Computed values

With BEEF-vdW, we obtain for the (001) surface of Fe3Co2Ni7 [C2] (6.0 Å film) a net magnetic moment of 1.37 μB per atom. With GGA-PBEsol, we obtain for a (110)-oriented surface of Cs₄CrTe₄ [I4̄2m] (slab thickness = 10.6 Å) a net magnetic moment of 0.22 μB per atom. Calculations on a (100)-oriented surface of EuHBr (europium hydride bromide) [P4/nmm] (slab thickness = 8.1 Å) with r²SCAN yield a net magnetic moment of 2.33 μB per atom. With LAK, we obtain for Cs₂MgCrH₆ [P3̄m1] a net magnetic moment of 0.20 μB per atom. Calculations on Hf₄CoZn [P4/mmm] with GAM yield a net magnetic moment of 0.11 μB per atom. Calculations on Fe₂CoNi₂ [R3̄m] with GGA-PBEsol yield a net magnetic moment of 1.51 μB per atom. Calculations on a (100)-oriented surface of Mo₂CoNi [I4/mmm] (slab thickness = 5.5 Å) with LDA yield a net magnetic moment of 0.09 μB per atom. With r²SCAN, we obtain for a (112̄0)-oriented surface of CrZrCN [R3m] (slab thickness = 7.9 Å) (remark: not the ground state) a net magnetic moment of 0.31 μB per atom. With r²SCAN, we obtain for RuCo₂Ni [R3m] a net magnetic moment of 1.29 μB per atom. Calculations on a film, in (110) orientation, of Mn₂CoZn (t ≈ 8 Å, outermost Zn atoms replaced with Mg) with HSE12s yield a net magnetic moment of 2.46 μB per atom. With HSE, we obtain for a (100)-oriented surface of VZnGa₂ [I4̄m2] (slab thickness = 5.4 Å) a net magnetic moment of 0.68 μB per atom. With r²SCAN, we obtain for the (0001) surface of MnFe3 [P63/mmc] (3.9 Å film) a net magnetic moment of 3.22 μB per atom. Calculations on a (100)-oriented surface of Mg₄MnSTe₄ [I4̄] (slab thickness = 19.7 Å) with r²SCAN yield a net magnetic moment of 0.50 μB per atom. With HSE, we obtain for a (110)-oriented surface of MnAu₂Zn [Fm3̄m] (slab thickness = 6.6 Å) a net magnetic moment of 1.16 μB per atom. With HSE, we obtain for Cs₂NaFeH₆ [P3̄m1] a net magnetic moment of 0.10 μB per atom. With GGA-PBEsol, we obtain for a (101̄0)-oriented surface of TiMn₂O₆ [P3̄1m] (slab thickness = 4.1 Å) (remark: not the ground state) a net magnetic moment of 0.44 μB per atom. Calculations on FeRu3Ga4 [P4/mmm] with BEEF-vdW yield a net magnetic moment of 0.28 μB per atom. Calculations on a (110)-oriented surface of Hf₃MnIr₂ [P4/mmm] (slab thickness = 4.6 Å) with HSE yield a net magnetic moment of 0.50 μB per atom. Calculations on a (010)-oriented surface of KRuO₃ [P2₁/c] (slab thickness = 8.2 Å) with GGA-PBEsol (remark: doubtful: two programs disagree under PBEsol) yield a net magnetic moment of 0.20 μB per atom. Calculations on the (101) surface of Zr2TiGa2 [P4/mbm] (5.0 Å film) with r²SCAN yield a net magnetic moment of 0.20 μB per atom. Calculations on HfIrCoIn [Imm2] with r2SCAN+rVV10 yield a net magnetic moment of 0.26 μB per atom. Calculations on V4O2HF7 [P1] with HISS yield a net magnetic moment of 0.57 μB per atom. Calculations on a (112̄0)-oriented surface of Mn₂SnF₆ [P3̄1m] (slab thickness = 5.5 Å) with r²SCAN yield a net magnetic moment of 1.11 μB per atom. With HSE, we obtain for MnCo₃ [R3̄m] (remark: doubtful: the result may owe much to the strain of another method's geometry) a net magnetic moment of 2.29 μB per atom. As measured, Co0.75Mn0.25 (alloy, Fm-3m) has a saturation moment per atom of 0.5 μB (magnetisation). Calculations on Fe₂Au₄Pd₃ [C2/m] with AM05 yield a net magnetic moment of 0.79 μB per atom. With HSE, we obtain for a film, in (101̄1) orientation, of Ti₃In₂ (t_film ≈ 8 Å, surface ∥ parent {411}_cubic) a net magnetic moment of 0.72 μB per atom. With GGA-PBEsol, we obtain for a (100)-oriented surface of Cs₂OsCl₅Br [I4mm] (slab thickness = 14.6 Å) a net magnetic moment of 0.22 μB per atom. Calculations on a (101̄0)-oriented surface of CoPtF₆ [R3̄] (slab thickness = 4.3 Å) with GGA-PBEsol yield a net magnetic moment of 0.52 μB per atom. With BLYP, we obtain for a (112̄0)-oriented surface of SrFeO₆I [P312] (slab thickness = 10.4 Å) (remark: not the ground state) a net magnetic moment of 0.44 μB per atom. Calculations on the (10-11) surface of CoNi [R-3m] (8.5 Å film) with N12 yield a net magnetic moment of 1.11 μB per atom. Calculations on a (101̄1)-oriented surface of Ni₃Cu₂ [R3̄m] (slab thickness = 6.4 Å) with GGA-PBEsol yield a net magnetic moment of 0.36 μB per atom. Calculations on a (100) film of Co3Si (about 8 Å thick) with HSE12s yield a net magnetic moment of 1.47 μB per atom.